Simulation summary

Crystal, Space group, Theory, Remark, Result, experiment
Tl2Pa3Se8, C2/m, r2SCAN+rVV10, -, mean net atomic charge of Tl from Bader analysis 0.63 e; mean net atomic charge of Pa from Bader analysis 2.14 e; mean net atomic charge of Se from Bader analysis -0.96 e, -
BaSeS, Cccm, r2SCAN+rVV10, -, E above hull 91 meV atom⁻¹; cohesive energy (E_coh) 4.25 eV/atom; ρ 4.50 g/cm³, -
Co2PtTe6, P-31m, r2SCAN+rVV10, "metallic, and in good metals electrons carry most of the heat", K/G 2.18; compressional wave velocity 3.26 km s⁻¹; transverse sound velocity 1.74 km s⁻¹; Debye sound velocity vD 1.94 km s⁻¹; T_Debye 202 K; κ_min 0.46 W/mK, -
Sr2PdZn6, P-3m1, DFT-r2SCAN, -, mean net atomic charge of Sr from Bader analysis 1.32 e; mean net atomic charge of Pd from Bader analysis -1.04 e; mean net atomic charge of Zn from Bader analysis -0.27 e, -
Sc3MoAl8, R3m, DFT-r2SCAN, -, bulk modulus B0 110 GPa, -
SrMn6Ge6, Cmmm, DFT-r2SCAN, -, 3d orbital population per Mn atom (occupied states) 5.6; Mn 3d-band center vs. EF (occupied states) -3.09 eV; 4s orbital population per Ge atom (occupied states) 1.6; Ge 4s-band center vs. EF (occupied states) -8.75 eV; 4p orbital population per Ge atom (occupied states) 3.2; Ge 4p-band center vs. EF (occupied states) -3.19 eV, -
CaMn2O4, Pnma, r2SCAN+U, -, NN Mn–O separation 1.90 Å; NN Ca–O separation 2.38 Å, -
La2NiSnO6, R-3, r2SCAN+U, -, NN Sn–O separation 2.05 Å; NN Ni–O separation 2.07 Å; NN La–O separation 2.38 Å, -
Ca3Cr2(SeO3)6, R-3c, r2SCAN+U, -, Js 0.17 T, -
Bi3InSe6, R3m, GW (G0W0 from r2SCAN), -, calculated Eg^dir 1.05 eV; quasi-particle pole strength at the valence band top 0.76; CBM quasiparticle weight Z 0.79; calculated band gap including spin-orbit coupling 0.44 eV; calculated minimum direct band gap with spin-orbit coupling 0.44 eV, "Bi1.5In0.5Se3 (alloy, R-3m): band gap 0.6 eV (film, optical)"
Ba2RhC2, P-3m1, DFT-r2SCAN, -, Bader volume averaged over Ba sites 29.2 Å^3; Bader volume averaged over Rh sites 29.8 Å^3; Bader volume averaged over C sites 14.8 Å^3, -
Pd2In2Bi, P4/mbm, DFT-r2SCAN, -, product of resistivity and electron mean free path along the least favourable axis 14.4 ×10⁻¹⁶ Ω m², -